First-principles data

| Crystal | Symmetry | Case | Theory | Result | measured |
|---|---|---|---|---|---|
| Hf₂Pd | No. 139 | Zr_Hf center, 5.56% Zr-doped | DFT (PBEsol) | electronic DOS in a window of about ±0.4 eV centered on the Fermi energy 0.645 states/eV per atom | - |
| Zr₃Ti₁₀Mo₂N₁₅ | No. 12 | long dopant–dopant distance | DFT (r2SCAN) | electronic DOS in a window of about ±0.4 eV centered on the Fermi energy 0.376 states/eV per atom; pair binding energy (negative = bound) -0.003 eV | - |
| D023 zirconium trialuminide | No. 139 | - | DFT (PBEsol) | electronic DOS in a window of about ±0.4 eV centered on the Fermi energy 0.273 states/eV per atom | - |
| InBP₂ | No. 160 | neutral B_P center (4-fold site), supercell of 28 atoms | DFT (PBEsol) | electronic DOS in a window of about ±0.4 eV centered on the Fermi energy 0.162 states/eV per atom | - |
| BaPd2BiAs | P4mm | - | DFT (PBEsol) | electronic DOS in a window of about ±0.4 eV centered on the Fermi energy 0.579 states/eV per atom; alloy formation enthalpy from the P4/mmm parent compounds BaPd₂As₂ and BaPd₂Bi₂ -2.628 meV/atom | - |
| ScAu₃ | No. 194 | neutral Auᵢ center, supercell of 24 atoms | MS2 | electronic DOS in a window of about ±0.4 eV centered on the Fermi energy 0.458 states/eV per atom | - |
| rock-salt NbC | Fm-3m | - | DFT (r2SCAN) | electronic DOS in a window of about ±0.4 eV centered on the Fermi energy 0.351 states/eV per atom; G_VRH 199.9 GPa; Hill-averaged Young's modulus 494.2 GPa; c11 631.0 GPa; c12 152.3 GPa; c44 177.3 GPa | shear modulus 188 GPa (B1, 300 K), Young's modulus 429 GPa (polycrystal, 300 K, nanoindentation), C11 620 GPa (rock salt, single crystal), C12 200 GPa (rock salt, single crystal), C44 150 GPa (rock salt, single crystal) |
| face-centered cubic ruthenium | - | neutral V_Ru center, supercell of 27 atoms | DFT (PBE) | electronic DOS in a window of about ±0.4 eV centered on the Fermi energy 1.121 states/eV per atom | - |